DFT results

Task: estimate the hybrid DFT (HSE06) result for Zn substituting for Cu in delafossite ScCuO2 (R-3m) (1 in 7).
Answer: calculated widest gap near the Fermi level 2.292 eV and calculated gap between filled and empty levels 0.000 eV
Measurements on undoped ScCuO2 (3-layer polytype, R-3m) find an optical gap of 3.88 eV (powder, UV-vis absorption spectra).

Task: estimate the HSE12 result for orthorhombic Bi2WO6 (Aea2, #41).
Answer: calculated widest gap near the Fermi level 3.889 eV and calculated gap between filled and empty levels 3.889 eV